{"formula": "InIr3S6", "sg": "Pc, #7", "xc": "HSE", "calculated minimum vertical gap between the valence and conduction bands [eV]": 1.82}
{"formula": "TlNi(CN)3", "sg": "C2, #5", "case": "nonmagnetic calculation", "xc": "r²SCAN", "theoretical density [g/cc]": 3.81, "cohesive energy [eV per atom]": 5.25}
{"formula": "V2Zn4O", "sg": "R-3m, #166", "xc": "r²SCAN", "maximum atomic magnetic moment μ_max [μB]": 1.41, "μ_0M_s [T]": 0.00, "magnitude of the spin polarization at the Fermi level [%]": 0.0, "ferromagnetic stabilization energy relative to the lowest competing magnetic order [meV per magnetic atom]": -83}
{"formula": "MnGeTe2", "sg": "R-3m, #166", "xc": "r²SCAN+rVV10", "maximum atomic magnetic moment μ_max [μB]": 4.39, "μ_0M_s [T]": 0.00, "ferromagnetic stabilization energy relative to the lowest competing magnetic order [meV per magnetic atom]": -34}
{"formula": "CdVO3", "sg": "R-3c, #167", "xc": "r²SCAN", "magnetic moment [μB/atom]": 0.20, "measured": "CdVO3 (Pnma): net moment 0.2 μB/atom (roughly, at 2 K, by SQUID magnetometry, on a polycrystal)"}
{"formula": "KLiTiF6", "sg": "P4/nmm, #129", "xc": "r²SCAN+U", "E_form [eV per atom]": -3.49}
{"formula": "Ni2(AsO4)Cl", "sg": "I4_1/amd, #141", "xc": "r²SCAN+U", "E_form [eV per atom]": -1.25}
{"formula": "SrBeN3", "sg": "P4/mbm", "xc": "GGA-PBE", "magnetic moment [μB/atom]": 0.00}
{"formula": "BaCrO2", "sg": "Cmcm, #63", "xc": "r²SCAN", "calculated minimum vertical gap between the valence and conduction bands [eV]": 1.36}
{"formula": "Hf(TeO3)2", "sg": "P2_1/c, #14", "xc": "GGA-PBE", "cell volume per atom [Å^3/atom]": 18.0}
{"formula": "Fe3Co4Al", "sg": "Im-3m, #229", "xc": "GGA-PBE", "cell volume per atom [Å^3/atom]": 11.6}
{"formula": "Be4Ti4N7", "sg": "P-3m1", "xc": "r²SCAN", "cell volume per atom [Å^3/atom]": 8.4}
{"formula": "Nb3Cr3BP2", "sg": "P-62m", "xc": "r²SCAN", "modulus of rigidity [GPa]": 147, "Young's modulus E [GPa]": 369}
{"formula": "AgMn2FeO6", "sg": "C2/m, #12", "xc": "r²SCAN+U", "calculated bandgap energy [eV]": 1.38}
{"formula": "HgRuBr2F4", "sg": "C2/m, #12", "xc": "r²SCAN+rVV10", "magnetic moment [μB/atom]": 0.00}
{"formula": "Li2CrCl4", "sg": "Fdd2", "xc": "r²SCAN+U", "calculated bandgap energy [eV]": 1.84}